{"formula": "Cs2PoI6", "sg": "I4/m", "case": "+1.5% equibiaxial strain in (001)", "xc": "DFT-HSE06", "computed VBM–CBM gap [eV]": 2.02}
{"formula": "CsScSe2", "sg": "R-3m", "xc": "B3LYP", "computed VBM–CBM gap [eV]": 2.64}
{"formula": "CsNa2BiBr6 (cesium sodium bismuth bromide)", "sg": "R3", "case": "-2.4% equibiaxial strain in (0001)", "xc": "DFT-PBEsol", "computed VBM–CBM gap [eV]": 3.55}
{"formula": "TlVF6 (thallium vanadium fluoride)", "sg": "R-3m", "xc": "DD-RSH-CAM", "computed VBM–CBM gap [eV]": 5.37}
{"formula": "ZrSn3Se8 (zirconium tin selenide)", "sg": "R-3m", "xc": "HSE06+D3(BJ)", "computed VBM–CBM gap [eV]": 0.33}
{"formula": "InGa2AlAs4 (indium gallium aluminum arsenide)", "sg": "I-42m", "xc": "DFT-PBEsol", "computed VBM–CBM gap [eV]": 0.46}
{"formula": "Sc2BiTe (scandium bismuth telluride)", "sg": "C2/m", "xc": "vdW-DF-cx", "computed VBM–CBM gap [eV]": 0.00}
{"formula": "Gd2Co2SiGe5", "sg": "Amm2", "xc": "HISS", "computed VBM–CBM gap [eV]": 0.00}
{"formula": "HfSeH2", "sg": "R-3m", "case": "-2% equibiaxial strain in (0001)", "xc": "LDA (VWN)", "computed VBM–CBM gap [eV]": 0.19}
{"formula": "HgIn2SnI4", "sg": "C2/m", "xc": "RS-DDH", "computed VBM–CBM gap [eV]": 1.66}
{"formula": "Li6PO5I", "sg": "F-43m", "xc": "DSH", "computed VBM–CBM gap [eV]": 8.47}
{"formula": "Sc3AlN4", "sg": "I4/mmm", "case": "at 5 GPa", "xc": "HSE12s", "computed VBM–CBM gap [eV]": 1.54}
{"formula": "Li2CoSnO4 (lithium cobalt tin oxide)", "sg": "P2/m", "xc": "DFT-HSE06", "computed VBM–CBM gap [eV]": 3.42}
{"formula": "MgBi4O8 (magnesium bismuth oxide)", "sg": "P-1", "case": "+2% equibiaxial strain in (001)", "xc": "evGW0@r²SCAN", "computed VBM–CBM gap [eV]": 2.20}
{"formula": "ScGaAlN3 (scandium gallium aluminum nitride)", "sg": "Imm2", "case": "7.5 GPa", "xc": "WC", "computed VBM–CBM gap [eV]": 1.62}
{"formula": "CsLiSnS2 (cesium lithium tin sulfide)", "sg": "C2/m", "xc": "r²SCAN+D3(BJ)-ATM", "computed VBM–CBM gap [eV]": 1.73}
{"formula": "Cu2InGaO4 (copper indium gallium oxide)", "sg": "C2/m", "xc": "EV93", "computed VBM–CBM gap [eV]": 0.72}
{"formula": "zinc blende beryllium selenide", "case": "applied [001]–[110] shear of +4.5%", "xc": "DFT-r2SCAN", "computed VBM–CBM gap [eV]": 2.92, "experimental value": "unstrained BeSe (F-43m): band gap 4.2 eV"}
{"formula": "Cr-Pd compound Cr2Pd", "sg": "P4/nmm", "case": "2 GPa", "xc": "HSE12s", "computed VBM–CBM gap [eV]": 0.00}
{"formula": "Sr-Mg-Ga compound SrMg3Ga", "sg": "Cmcm", "xc": "HSE12s", "computed VBM–CBM gap [eV]": 0.00}
{"formula": "Na2ZrSe3", "sg": "C2/m", "xc": "DD-r²SCANH", "computed VBM–CBM gap [eV]": 2.53}
{"formula": "magnesium telluride", "sg": "F-43m", "case": "[001] axis strained by +2%, remaining dimensions unchanged", "xc": "GW (G0W0@r²SCAN)", "computed VBM–CBM gap [eV]": 3.90, "experimental value": "unstrained MgTe (F-43m): band gap 3.6 eV"}
{"formula": "Mg2AsN3", "sg": "Cmc2_1", "xc": "DFT-HSE06", "computed VBM–CBM gap [eV]": 4.10}
{"formula": "chalcopyrite CuBSe2", "sg": "I-42d", "case": "biaxially strained by -4.5% in the (100) plane, cell otherwise fixed", "xc": "HISS+SOC", "computed VBM–CBM gap [eV]": 2.31}
{"formula": "2H-barium nickelate", "sg": "P6_3/mmc", "case": "+3% equibiaxial strain in (0001)", "xc": "r²SCAN50", "computed VBM–CBM gap [eV]": 6.08}
{"formula": "La2GaSe", "sg": "R-3m", "xc": "DFT-HSE06", "computed VBM–CBM gap [eV]": 0.00}
{"formula": "ZnHfN2 (zinc hafnium nitride)", "sg": "R-3m", "xc": "GLLB-SC", "computed VBM–CBM gap [eV]": 3.10}
{"formula": "KRhSe2 (potassium rhodium selenide)", "sg": "R-3m", "xc": "vdW-DF3-opt2", "computed VBM–CBM gap [eV]": 0.70}
{"formula": "Au-Pt-In compound Au2PtIn", "sg": "I4/mmm", "xc": "DFT-PBEsol", "computed VBM–CBM gap [eV]": 0.00}
{"formula": "PbGa2S2Se2", "sg": "Cccm", "xc": "HSE12", "computed VBM–CBM gap [eV]": 3.19}
{"formula": "La-Pt-Al compound LaPt4Al3", "sg": "R-3m", "case": "biaxially strained by +2.25% in the (11-20) plane, cell otherwise fixed", "xc": "DFT-HSE06", "computed VBM–CBM gap [eV]": 0.00}
{"formula": "chalcopyrite LiInTe2", "sg": "I-42d", "xc": "DFT-HSE06", "computed VBM–CBM gap [eV]": 2.29, "experimental value": "band gap 1.46 eV (chalcopyrite)"}